formula; symmetry; system; experimental value; functional; result
hexagonal MgZn2O3; P6_3mc; neutral native O interstitial, 36-atom cell; MgZn2O3 (alloy, P63mc): band gap = 3.99 eV (film, optical transmission); PBE+D3(BJ); "calculated largest energy gap near the Fermi level 1.439 eV; calculated E_LUMO − E_HOMO 1.439 eV"
trigonal Hf3SSe5; P3m1; -; -; DFT-r2SCAN; "calculated largest energy gap near the Fermi level 0.605 eV; calculated E_LUMO − E_HOMO 0.605 eV"
trigonal TiSiC2; P3m1; under +2% of biaxial strain in the (0001) plane (on the ordered crystal's own axes); -; DFT-PBEsol; "calculated largest energy gap near the Fermi level 1.164 eV; calculated E_LUMO − E_HOMO 1.164 eV"
monoclinic Be2Zn3Se2Te3; Cm; -; -; PBE0; "calculated largest energy gap near the Fermi level 2.549 eV; calculated E_LUMO − E_HOMO 2.549 eV"
alpha-CsHF2; I4/mcm; Cl substituting for F, 1 in 16; -; PBE+D3; "calculated largest energy gap near the Fermi level 5.832 eV; calculated E_LUMO − E_HOMO 5.832 eV"
orthorhombic HfSn2GeO8; Cmm2; -; -; HSE06@PBE; "calculated largest energy gap near the Fermi level 3.245 eV; calculated E_LUMO − E_HOMO 3.245 eV"
AuI; P42/ncm; under +3% of biaxial strain in the (001) plane; -; PBE+D3(BJ); "calculated largest energy gap near the Fermi level 1.536 eV; calculated E_LUMO − E_HOMO 1.536 eV"
rhombohedral MgScAlO4; R3m; -; -; DFT-PBEsol; "calculated largest energy gap near the Fermi level 4.122 eV; calculated E_LUMO − E_HOMO 4.122 eV"
monoclinic GaAl5N6; Cm; O at the N position (site 4 of 6), 16.7% O; -; DFT-r2SCAN; "calculated largest energy gap near the Fermi level 2.865 eV; calculated E_LUMO − E_HOMO 0.000 eV"
ZnFe2HfO6; R3; -; -; HSEsol; "calculated largest energy gap near the Fermi level 3.558 eV; calculated E_LUMO − E_HOMO 3.558 eV; largest single-site spin moment (m_max) 3.954 μB"
anatase HfO2; I41/amd; Nb substituting for Hf, under -0.5% of biaxial strain in the (001) plane, 1 in 10; undoped HfO2 (phase not stated): band gap = 6.0 eV; PBE0@PBE; "calculated largest energy gap near the Fermi level 4.462 eV; calculated E_LUMO − E_HOMO 2.331 eV; net spin magnetic moment per cell 1 μB; largest single-site spin moment (m_max) 0.648 μB"
trigonal Mg3Sb2; P-3m1; -; band gap = 0.82 eV (0 K); DFT-r2SCAN; "calculated largest energy gap near the Fermi level 0.553 eV; calculated E_LUMO − E_HOMO 0.553 eV"
monoclinic ZrSn3S3Se5; Pm; -; -; B3LYP; "calculated largest energy gap near the Fermi level 0.737 eV; calculated E_LUMO − E_HOMO 0.737 eV"
monoclinic GaAlAs2; Cm; Bi at the As position (site 4 of 4), under -0.8% of biaxial strain in the (100) plane ({0001} on the underlying hexagonal axes), 1 in 16; -; HSE06@PBE; "calculated largest energy gap near the Fermi level 1.258 eV; calculated E_LUMO − E_HOMO 1.258 eV"
tetragonal HfThSi2O8; I-4m2; neutral native O interstitial, 36-atom cell; -; DFT-HSE06; "calculated largest energy gap near the Fermi level 6.287 eV; calculated E_LUMO − E_HOMO 6.287 eV"
rhombohedral GaAl3As3Sb; R3m; neutral As antisite on the Ga site, 32-atom cell; -; DFT-r2SCAN; "calculated largest energy gap near the Fermi level 0.520 eV; calculated E_LUMO − E_HOMO 0.520 eV"